Calculations on Al6 As1 P3 Sb2 [P3m1] with PBEsol yield a θD from the mean sound velocity of 384.7 K. With RS-DDH, we obtain for Ba5 O1 P2 Se1 [P4/mmm] a computed direct gap Eg,dir of 1.274 eV. Calculations on Ac2 Br2 Si1 [P3̄m1] with LDA (VWN) yield a computed direct gap Eg,dir of 0.310 eV. With PET-OMat-S (machine-learned potential), we obtain for Cr1 Pd12 Zn3 [P4/mmm] a K0 of 132 GPa. With HSE06, we obtain for Cr3Zn [Cmmm] a DOS near EF (about ±0.2 eV) of 0.371 states/eV per atom and an avg. Fermi velocity vF of 5.161 10⁵ m/s. With r2SCAN, we obtain for Bi4 La3 Pt3 [I4̄3d] (biaxially strained by +2% in the (001) plane, cell otherwise fixed) a DOS near EF (about ±0.4 eV) of 0.787 states/eV per atom, an E_strain of 11.07 meV/atom and a half-trace of the in-plane stress tensor (compression negative) of 3.157 GPa. Calculations on CdBe4S3Te2 [Imm2] with r2SCAN yield a computed energy gap of 1.3 eV. Calculations on As1 Ga1 In3 Sb3 [R3m] (+0.8% biaxial strain parallel to (101̄0)) with PBEsol yield a cell length a of 4.452 Å, a c lattice constant of 44.16 Å, a ρ of 5.576 g/cm³, a nearest-neighbor distance averaged over all atoms of 2.697 Å, a shortest As–neighbor distance in the first coordination shell of 2.647 Å and a longest As bond length in the first coordination shell of 2.707 Å. With r²SCAN+rVV10, we obtain for Br1 I11 Pb4 Zn2 [Pm] a heat of formation of -0.9 eV atom⁻¹. Calculations on Ca1 Co2 Mg1 Si2 [P3̄m1] (at 6 GPa) with PBEsol+DMFT yield a computed energy gap of 0.0 eV. Calculations on Al3 In1 Se2 Te4 [Imm2] with PBEsol yield a DOS near EF (about ±0.2 eV) of 0.419 states/eV per atom. Calculations on ThMn12-type LaFe₁₂ with HSE06 (remark: doubtful: it includes the strain energy of another functional's geometry) yield a heat of formation of 0.1 eV atom⁻¹. With vdW-DF, we obtain for Ti6C3N2 [C2/m] (-3% biaxial strain in the (010) plane, other dimensions held) a DOS near EF (about ±0.4 eV) of 0.348 states/eV per atom. With r2SCAN, we obtain for KPdAu3C6N6 [P312] (remark: doubtful) a c lattice constant of 8.048 Å. Calculations on Au1 C1 Mn1 Sc2 [P4/mmm] with HSE06 (remark: not the ground state; doubtful: it includes the strain energy of another functional's geometry) yield a heat of formation of -0.5 eV atom⁻¹. With PBEsol, we obtain for zinc-blende indium antimonide [F4̄3m] a V/N of 34 Å^3/atom. Experimentally, it has a volume of 33.98 Å³/atom (diffraction). With TASK, we obtain for B19 TiAu martensite (ε = +1.5% along [010], all other strain components zero) a DOS near EF (about ±0.2 eV) of 0.677 states/eV per atom, an avg. Fermi velocity vF of 4.430 10⁵ m/s, a spin polarization near the Fermi level of 2.55 % and a maximum atom-resolved spin moment of 1.187 Bohr magnetons. Experiment gives unstrained TiAu (orthorhombic Pmma) an ordered moment of 0.15 μB (for Ti, neutron diffraction). With LDA, we obtain for isoferroplatinum (FePt₃) (-1.6% biaxial strain parallel to (001)) (remark: not the ground state) a net magnetic moment μ of 1.0 Bohr magnetons per atom. Experimentally, unstrained FePt3 (disordered, Fm-3m) has a saturation moment per atom of 1 μB (disordered by plastic deformation, 24.9 at.% Fe). With HSE06+D3, we obtain for Br3 Cl1 I2 Ti2 [Pm] a computed energy gap of 1.6 eV. Calculations on monoclinic copper germanium sulfide (-2% biaxial strain parallel to (100)) with PBEsol yield a V/N of 17 Å^3/atom. Calculations on C4 Si1 Ta2 Ti1 [P3m1] (+1% biaxial strain parallel to (101̄0)) with vdW-DF-C09 yield a DOS near EF (about ±0.2 eV) of 0.488 states/eV per atom. With MACE-MPA-0 (machine-learned potential), we obtain for Al5 Co1 Cu3 Ni1 [P4mm] a shear modulus (VRH average) of 53.78 GPa, a VRH-averaged elastic modulus E of 143.6 GPa, an elastic stiffness constant C11 of 188.4 GPa, an elastic stiffness constant C12 of 125.1 GPa, an elastic stiffness constant C13 of 130.7 GPa and an elastic stiffness constant C33 of 163.2 GPa. Calculations on O8 P2 Rb1 V1 [C2/m] with M11-L (remark: doubtful) yield a harmonic mean of the directional hole effective masses of 3.264 m₀. With r2SCAN, we obtain for Lu1 N1 O1 V1 [P4/mmm] a net magnetic moment μ of 0.0 Bohr magnetons per atom.